Computed values

Pt1 S3 Se1 Ti1 (No. 156) was studied in HSE06+D3(BJ), where its calculated E_g equals 0.0 eV. Within rev-vdW-DF2, Al1 Mo1 Pd6 (No. 123) is found to have a calculated E_g of 0.0 eV. Al3 As2 P1 (No. 119) (-1% biaxial strain in the (001) plane) was studied in HSE06, where its calculated E_g equals 2.1 eV. As2 Cs1 K2 Mg1 Rb1 (No. 160) was studied in MACE-MPA-0 (machine-learned potential), where its volume per atom equals 44 Å3/atom. In2 Li2 Se3 Te1 (No. 5) was studied in B1WC, where its calculated direct band gap equals 2.329 eV. Within LDA, RuAl2 (I4/mmm) (-2.25% uniaxial strain along [110]) is found to have a lowest zone-center optical phonon frequency (negative if imaginary) of 257.9 cm-1. Within OFR2, As2 B3 Sb1 (No. 119) (-2% biaxial strain in the (001) plane) is found to have an E(ε) − E(0) of 10.68 meV atom⁻¹ and a mean in-plane normal stress in the tension-positive convention of -5.731 GPa. T′-type La-326 was studied in vdW-DF-cx (remark: doubtful: it includes the strain energy of another functional's geometry), where its ΔE_f equals -2.7 eV atom⁻¹. In experiments on unstrained Ir (Fm-3m), the resistivity is 5.26 μΩ cm (given as electrical conductivity), the resistivity is 5.3 μΩ cm (293 K) and the electron–phonon coupling constant is 0.34 (by McMillan's formula, inverted McMillan formula from Tc and the Debye temperature). Within r2SCAN, fcc iridium (-1.6% biaxial strain in the (111) plane) is found to have a phonon resistivity ρ_ph perpendicular to c at T = 300 K of 4.266 μΩ cm, an e-ph resistivity at 300 K (I ∥ c) of 4.252 μΩ cm, an electron-phonon mass enhancement parameter λ of 0.410 and an electron mean free path (EMFP) at 300 K of 9.279 nm. Measurements on Br (solid, Cmce) at ambient pressure find a density of 4.1 g/cm³ (solidified). Br (elemental bromine) (No. 69) (at 2 GPa) was studied in r2SCAN+D3(BJ), where its b equals 6.542 angstrom, its length of lattice vector c equals 9.497 angstrom, its ρ equals 4.439 g/cc, its average nearest-neighbour interatomic distance equals 2.338 angstrom and its first-shell ⟨d⟩ at the Br site equals 2.338 angstrom. Within HSE06, ordered Si0.5Sn0.5 (No. 25) is found to have a calculated E_g of 0.9 eV. Within r2SCAN, L10 AuCu (No. 123) (+2% uniaxial strain along [100]) (remark: without LO-TO splitting) is found to have an ω_max(Γ) of 192 cm-1.